SnO2 (Ibam) by PBEsol (remark: without LO-TO splitting) -> top zone-centre optical mode 847 cm^-1 [measured: SnO2 (rutile, P42/mnm): highest zone-centre phonon 782 cm⁻¹ (single crystal, B2g, Raman active)]
GaVO4 (I41/a) by PBEsol+U (remark: doubtful) -> hole effective mass (harmonic mean over directions) 3.018 mₑ
ordered In0.5Ga2.5N2As (P1) by PET-OMat-S (machine-learned potential) (remark: without LO-TO splitting) -> top zone-centre optical mode 560 cm^-1
YZn3Ga4 (P4/mmm) by r²SCAN+SOC -> enthalpy of formation -0.28 eV per atom
ordered Ga0.25Al0.75N (C2/m) by GLLB-SC -> computed band-gap energy 5.39 eV [measured: Ga0.25Al0.75N (alloy, wurtzite, P63mc): band gap 5.25 eV (film, 300 K, deep-UV photoluminescence)]
isokite (CaMgPO4F) by r²SCAN+D3(BJ) (remark: doubtful: it includes the strain energy of another functional's geometry) -> enthalpy of formation -3.32 eV per atom
Ta2Nb3CN4 (P-6m2) by PET-OMat-S (machine-learned potential) -> lowest zone-center optical phonon frequency (negative if imaginary) 89.19 cm^-1
Pd4Ga (Cmmm) by LDA -> average DOS within approximately ±0.2 eV of the Fermi level 0.567 states/eV per atom
CuSb2 (Pnnm) by HSE06 -> average DOS within approximately ±0.4 eV of the Fermi level 0.407 states/eV per atom
Cd4HgSe5 (R3m), at 4 GPa by Stillinger-Weber (force field) -> lowest zone-center optical phonon frequency (negative if imaginary) 35.76 cm^-1
In2AlGaN3Sb (Cm), on the lattice of In2AlGaN3As by r2SCAN -> lowest zone-center optical phonon frequency (negative if imaginary) 36.71 cm^-1
Ir2RhCu (P4mm) by PBEsol+DMFT -> computed band-gap energy 0.00 eV
spinel MgIn2O4 (Fd-3m) by MGGAC -> computed minimum direct energy gap 2.923 eV
ordered Cd0.5Zn0.5S0.75Se0.25 (Cmm2) by BEEF-vdW -> mean atomic volume 24.3 Å^3/atom
MgSc3Ir2 (P4/mmm) by HSE06 (remark: without LO-TO splitting) -> top zone-centre optical mode 340 cm^-1
TiSi (Cmcm) by PBEsol (remark: without LO-TO splitting) -> top zone-centre optical mode 462 cm^-1
TaIr4Al5 (P4/mmm) by MACE-MPA-0 (machine-learned potential) -> lowest zone-center optical phonon frequency (negative if imaginary) 59.45 cm^-1
K4OI2 (I4/mmm) by PET-OMAD-S (machine-learned potential) -> mean atomic volume 33.9 Å^3/atom
MgYCu2 (P63/mmc) by SG4 -> mean atomic volume 18.2 Å^3/atom
Li4CuNI2 (Immm) by r2SCAN (remark: without LO-TO splitting) -> top zone-centre optical mode 611 cm^-1
GaAlNP (R3m), +1% biaxial strain in the (0001) plane by r2SCAN (remark: without LO-TO splitting) -> top zone-centre optical mode 683 cm^-1
PbLu2O4 (Cmcm) by r2SCAN -> electron effective mass m* 0.45 mₑ
AlB2N3 (Imm2), at 8 GPa by PBEsol -> lowest zone-center optical phonon frequency (negative if imaginary) 348.5 cm^-1, mean κ_lat (T = 300 K) 186.2 W m⁻¹ K⁻¹, average lattice thermal conductivity of the isotopically pure crystal at 300 K 197.8 W m⁻¹ K⁻¹
Lu3Ag2Al (P-3m1) by r2SCAN -> volumetric mass density 9.624 g cm⁻³, mean NN distance 3.014 angstrom, a 4.993 angstrom, unit cell dimension c 6.135 angstrom, Lu-site bond length averaged over the 14 nearest neighbours 3.265 angstrom
MnVCo6Al4 (I4/mmm) by LDA -> total magnetic moment per atom 0.49 Bohr magnetons per atom
Hf2In2N (R-3m) by PET-MAD-S 1.6 (machine-learned potential) -> lowest zone-center optical phonon frequency (negative if imaginary) 61.09 cm^-1
ordered CaSe0.25Te0.75 (Cmmm), -1.5% uniaxial strain along [010] by r2SCAN -> ε(0) 11.8
CdMg3Se2STe (Cm) by LAK (remark: doubtful) -> hole effective mass (harmonic mean over directions) 0.600 mₑ
Ag2LuGaSe4 (I-4) by PBEsol -> compression modulus 56 GPa
GeS2 (Pna21), on the lattice of SiS2 by HSE06+BSE -> real part of the complex refractive index at 589 nm with excitonic effects 2.701 [measured: unstrained GeS2 (amorphous): refractive index 2.2 (at 589 nm)]
AlB2-type VB2 (P6/mmm) by HSE12s -> mean atomic volume 7.5 Å^3/atom [measured: volume 7.93 Å³/atom (295 K, diffraction)]
CdAlSbTe (Cm) by PBEsol -> computed band-gap energy 0.96 eV